Computed values

Experiment gives TaC (Fm-3m) a volume of 11.04 Å³/atom (diffraction). Calculations on zinc-blende TaC with PET-MAD-S 1.6 (machine-learned potential) yield a volume of 14.0 Å³/atom.